DFT results

In the lab, SiO2 (P3121) shows a volume of 12.56 Å³/atom (diffraction). With Tersoff (force field), we obtain for SiO₂ (I4̄, #82) a cell volume per atom of 17 A^3/atom.